Computed values

Q: What does DFT (r2SCAN) give for an interstitial S atom in Mg<sub>3</sub>Si<sub>2</sub> (P4/mbm) (remark: sensitive to the k-mesh)?
A: The binding energy (BE) of one additional S atom is 1.15 eV.

Task: estimate the r2SCAN+rVV10 result for bcc barium.
Answer: average volume per atom 62.7 Å³/atom
As measured, it has a volume of 62.50 Å³/atom (5 K, diffraction).

Task: estimate the r2SCAN+rVV10 result for Ir<sub>3</sub>LaGe<sub>2</sub> (P6/mmm).
Answer: elastic shear modulus 107 GPa and elastic modulus (E) 272 GPa

Q: What does G₀W₀@r2SCAN give for diaspore (AlO(OH)) (Pnma)?
A: The quasi-particle gap from single-shot GW is 9.30 eV.

Q: What does DFT (r2SCAN) give for a (010) slab of AlMgLiSe<sub>3</sub> (Cc)?
A: The E<sub>vac</sub> − E<sub>VBM</sub> is 6.29 eV.

Q: What does r2SCAN+rVV10 give for SbAsTe<sub>3</sub> (C2/m)?
A: The E<sub>f</sub> is -0.07 eV atom⁻¹.

Q: What does hybrid DFT (HSE06) give for AgPrOSe (P4/nmm) (remark: 4f levels left out)?
A: The calculated minimum direct band gap is 2.06 eV and the calculated band gap with SOC is 1.96 eV.

Task: estimate the the study of adsorption in HSE06+D4 (starting from r2SCAN's structures) result for the (001) surface of La2FeGaO6 (P21/c) (slab: large).
Answer: energy of adsorption of OH from the D4-corrected HSE06 hybrid functional 0.268 eV

Task: estimate the the study of a defect (r2SCAN+rVV10, against HSE06's band edges) result for an interstitial Zn atom in zincblende indium arsenide (F-43m).
Answer: energy of formation of the defect with the Fermi energy at the gap centre, in the growth limit that favours it 0.81 eV and midgap interstitial formation energy E<sub>form</sub> relative to the elemental phase 0.81 eV

Task: estimate the DFT (r2SCAN) result for a (11-21) slab of AlPdTh (P-62m).
Answer: F adsorption energy (r2SCAN) -2.597 eV

Task: estimate the r2SCAN+rVV10 result for TcRu<sub>11</sub>O<sub>48</sub> (P1).
Answer: elastic shear modulus 11 GPa and elastic modulus (E) 28 GPa

Task: estimate the DFT (r2SCAN) result for DyAl3 (Pm-3m).
Answer: E<sub>f</sub> -0.46 eV atom⁻¹

Task: estimate the DFT (r2SCAN) result for HfWO4 (P2/c).
Answer: crystal density 9.93 g cm⁻³, signed distance to the hull of all other phases (positive above) 208 meV per atom and cohesion energy 7.04 eV atom⁻¹

Q: What does DFT (r2SCAN) give for a (001) slab of Ni<sub>4</sub>Co<sub>3</sub>Hf<sub>2</sub> (C2/m) (remark: on (001), next to Hf and Ni)?
A: The adsorption energy ΔE<sub>ads</sub> of H<sub>2</sub>O dissociated into neighboring fragments, calculated with r2SCAN is -2.28 eV.

Task: estimate the r2SCAN+rVV10 result for a (013) slab of lead hafnate (Amm2).
Answer: surface energy γ 1.42 J m-2

Task: estimate the r2SCAN+rVV10 result for InCdAgSe<sub>3</sub> (Cc).
Answer: average volume per atom 27.9 Å³/atom

Q: What does hybrid DFT (HSE06) give for BeCd<sub>3</sub>Se<sub>4</sub> (P-43m)?
A: The average volume per atom is 25.4 Å³/atom.

Q: What does DFT-PBEsol give for the (10-12) surface of Hf2CAs (P63/mmc)?
A: The work function is 3.66 eV.

Q: What does r2SCAN+rVV10 give for a (10-1) slab of aluminum telluride (Cc)?
A: The χ (semilocal DFT) is 3.76 eV and the semilocal ionization energy is 5.47 eV.

Task: estimate the DFT (r2SCAN) result for the (01-11) surface of ZrTi3In2N2 (P3m1).
Answer: surface energy γ 1.66 J m-2

Q: What does DFT (r2SCAN) give for Pb<sub>4</sub>SeS<sub>3</sub> (R-3m)?
A: The average volume per atom is 27.4 Å³/atom.

Q: What does DFT (r2SCAN) give for CaAl2Si2-type Mg<sub>2</sub>BaAs<sub>2</sub>?
A: The lightest principal electron mass is 0.30 m₀, the maximum directional electron effective mass is 1.59 m₀, the CB to CB+1 separation ΔE at the CBM k-point is 2.47 eV, the minimum CB to CB+1 separation ΔE<sub>min</sub> around the CBM is 1.68 eV, the energy of the lowest opposite-spin conduction state above the conduction band minimum is 0.00 eV and the smallest principal effective mass of holes is 0.55 m₀.

Q: What does DFT (r2SCAN) give for the (111) surface of ZrB12 (Fm-3m)?
A: The surface energy γ is 3.00 J m-2.

Task: estimate the hybrid DFT (HSE06) result for copper(I) sulfide (P4<sub>3</sub>2<sub>1</sub>2).
Answer: calculated minimum direct band gap 1.56 eV, crystal density 5.83 g cm⁻³ and signed distance to the hull of all other phases (positive above) 20 meV per atom
Measurements on it find a density of 5.93 g/cm³ (tetragonal, quenched high-pressure form, specific gravity). Measurements on Cu2S (monoclinic low chalcocite, P21/c) find a smallest direct gap of 1.28 eV (nanostructure, film, UV-visible reflectance).